DFT results

compound	space group	system	functional	remark	result	experiment
MgZnO2	P2/m	neutral F interstitial, 32-atom cell	HSE	doubtful	computed widest DOS gap near the Fermi level E_F 1.526 eV; total magnetization of the cell 0.000 μ_B; largest local magnetic moment (spin contribution) 0.000 μ_B	Mg0.5Zn0.5O (alloy): band gap = 4.5 eV (film)
CdInAlSe4	I-4	Cl substituting for Se, 1 in 20	r²SCAN	doubtful: the moment doesn't fit the electron count, so bands are partly filled on this k-mesh	computed widest DOS gap near the Fermi level E_F 1.446 eV; computed energy gap between occupied and unoccupied states 0.000 eV	-
Sn₂Pb₂MgS₅	R3m	-	GW (G0W0@r2SCAN)	-	computed widest DOS gap near the Fermi level E_F 0.221 eV; computed energy gap between occupied and unoccupied states 0.221 eV	-
AsP3	R3	-	HSE	-	computed widest DOS gap near the Fermi level E_F 1.802 eV; computed energy gap between occupied and unoccupied states 1.802 eV	-
tetragonal platinum(II) sulfide	-	B on the Pt site, 1 in every 16 substituted	HISS	-	computed widest DOS gap near the Fermi level E_F 0.828 eV; computed energy gap between occupied and unoccupied states 0.828 eV; total magnetization of the cell 1 μ_B; largest local magnetic moment (spin contribution) 0.438 μ_B	undoped PtS (P42/mmc): optical gap = 0.8 eV (298 K)
K2SiAs2	Ibam	-	r2SCAN+D3(BJ)-ATM	-	computed widest DOS gap near the Fermi level E_F 1.338 eV; computed energy gap between occupied and unoccupied states 1.338 eV	-
SnHgAg₂S₄	Pmn2₁	Bi on the Sn site, 1 in every 4 substituted	PBEsol+D3(BJ)	-	computed widest DOS gap near the Fermi level E_F 0.409 eV; computed energy gap between occupied and unoccupied states 0.000 eV	undoped SnHgAg2S4 (wurtzite-stannite, Pmn21): band gap = 1.32 eV
wurtzite BeO	P63mc	P substituting for O, 2.78% P	HSE	-	computed widest DOS gap near the Fermi level E_F 5.270 eV; computed energy gap between occupied and unoccupied states 0.000 eV; total magnetization of the cell 1 μ_B; largest local magnetic moment (spin contribution) 0.346 μ_B	undoped BeO (wurtzite, P63mc): band gap = 10.6 eV
wurtzite cadmium selenide	-	Be on the Cd site, x_Be = 12.5%	HSE	-	computed widest DOS gap near the Fermi level E_F 1.775 eV; computed energy gap between occupied and unoccupied states 1.775 eV	undoped CdSe (P63mc): band gap = 1.7 eV (bulk)
thortveitite-type indium disilicate	-	Na on the In site, 1 in every 6 substituted	GGA-PBEsol	-	computed widest DOS gap near the Fermi level E_F 2.954 eV; computed energy gap between occupied and unoccupied states 0.000 eV	-
SnCdGeO₄	Pmc2₁	Si on the Ge site, 1 in every 4 substituted	HSE	-	computed widest DOS gap near the Fermi level E_F 1.563 eV; computed energy gap between occupied and unoccupied states 1.563 eV	-
wurtzite boron phosphide	P6₃mc	Sn on the B site, x_Sn = 4.17%	TPSS	-	computed widest DOS gap near the Fermi level E_F 0.839 eV; computed energy gap between occupied and unoccupied states 0.000 eV	undoped BP (zinc blende, F-43m): band gap = 2.0 eV
Pb2SnBr6	R-3m	Ge substituting for Sn, 1 in 4	r2SCAN+rVV10	-	computed widest DOS gap near the Fermi level E_F 2.374 eV; computed energy gap between occupied and unoccupied states 2.374 eV	-
BaSrAl4O8	P-31m	-	HSE	-	computed widest DOS gap near the Fermi level E_F 6.204 eV; computed energy gap between occupied and unoccupied states 6.204 eV	-
cristobalite-type germanium dioxide	P4₁2₁2	Pb on the Ge site, 1 in every 8 substituted	evGW0@r2SCAN	-	computed widest DOS gap near the Fermi level E_F 5.203 eV; computed energy gap between occupied and unoccupied states 5.203 eV	undoped GeO2 (rutile, P42/mnm): band gap = 4.68 eV
ordered GeS₀.₃₇₅Se₀.₆₂₅	P1	neutral S-on-Se antisite defect (site 3 of 4), simulation box of 32 atoms	GW (G0W0@r2SCAN)	-	computed widest DOS gap near the Fermi level E_F 1.542 eV; computed energy gap between occupied and unoccupied states 1.542 eV	-
Sb₂AsS₂	C2/m	Ga on the As site, x_Ga = 16.7%	HSE	-	computed widest DOS gap near the Fermi level E_F 0.961 eV; computed energy gap between occupied and unoccupied states 0.961 eV	-
ordered AgInS₁.₅Se₀.₅	C2	-	HSE	-	computed widest DOS gap near the Fermi level E_F 1.376 eV; computed energy gap between occupied and unoccupied states 1.376 eV	-
Ca2GeS4	Ama2	Si substituting for Ge, 1 in 4	TPSSh	-	computed widest DOS gap near the Fermi level E_F 3.475 eV; computed energy gap between occupied and unoccupied states 3.475 eV	-
VTaO₅	P4/nmm	neutral vanadium-on-Ta antisite defect, simulation box of 28 atoms	HSEsol	-	computed widest DOS gap near the Fermi level E_F 2.540 eV; computed energy gap between occupied and unoccupied states 2.540 eV	-
Cs2LiMnO4	Cmc21	F substituting for O (site 2 of 3), 1 in 16	HSE	-	computed widest DOS gap near the Fermi level E_F 3.517 eV; computed energy gap between occupied and unoccupied states 3.517 eV; total magnetization of the cell 9 μ_B; largest local magnetic moment (spin contribution) 2.459 μ_B	-
ordered AlAs₀.₇₅Sb₀.₂₅	Cm	Si on the As site (site 3 of 4), 1 in every 12 substituted	WC	-	computed widest DOS gap near the Fermi level E_F 0.704 eV; computed energy gap between occupied and unoccupied states 0.000 eV	-
Al₃In₃PAs₅	Pm	-	r2SCAN+rVV10	-	computed widest DOS gap near the Fermi level E_F 1.174 eV; computed energy gap between occupied and unoccupied states 1.174 eV	-
Si₂CN₄	Pc	Cr on the Si site, 1 in every 8 substituted	r2SCANh	-	computed widest DOS gap near the Fermi level E_F 2.656 eV; computed energy gap between occupied and unoccupied states 2.656 eV; total magnetization of the cell 2 μ_B; largest local magnetic moment (spin contribution) 1.903 μ_B	-
Sb2Se2Te	R3m	Ta substituting for Sb (next to 6 Se), 1 in 14	optB88-vdW	-	computed widest DOS gap near the Fermi level E_F 0.368 eV; computed energy gap between occupied and unoccupied states 0.000 eV	-
Zn₆S₄SeTe	Cm	neutral Te-on-Zn antisite defect (site 4 of 6), simulation box of 36 atoms	TASK	-	computed widest DOS gap near the Fermi level E_F 1.127 eV; computed energy gap between occupied and unoccupied states 1.127 eV	-
ZnBa₂O₃	C2/c	Y on the Ba site (site 1 of 2), 1 in every 8 substituted	HSE	-	computed widest DOS gap near the Fermi level E_F 3.252 eV; computed energy gap between occupied and unoccupied states 0.000 eV	-
3R β-CuCNS	R3m	Sb substituting for C, 1 in 8	PBE0-1/3	doubtful	computed widest DOS gap near the Fermi level E_F 2.709 eV	undoped CuCNS (beta, hexagonal (rhombohedral), R3m): band gap = 3.6 eV (powder, UV-visible absorption)
ZnLiKO₂	C2/m	Bi on the Zn site, 1 in every 6 substituted	HSE	-	computed widest DOS gap near the Fermi level E_F 1.634 eV; computed energy gap between occupied and unoccupied states 1.533 eV; total magnetization of the cell 1 μ_B; largest local magnetic moment (spin contribution) 0.353 μ_B	-
CsSrBiBr6	P312	neutral Br vacancy, 27-atom cell	EV93	-	computed widest DOS gap near the Fermi level E_F 1.795 eV; computed energy gap between occupied and unoccupied states 1.183 eV	-
TaBiBa₂O₆	R3̄	-	M06-SX	-	computed widest DOS gap near the Fermi level E_F 4.031 eV; computed energy gap between occupied and unoccupied states 4.031 eV	TaBiBa2O6 (R-3): band gap = 3.2 eV (film, 40 nm, optical absorption)
SnHf₂Se₆	-	2D form	HSEsol	-	computed widest DOS gap near the Fermi level E_F 0.881 eV; computed energy gap between occupied and unoccupied states 0.881 eV	-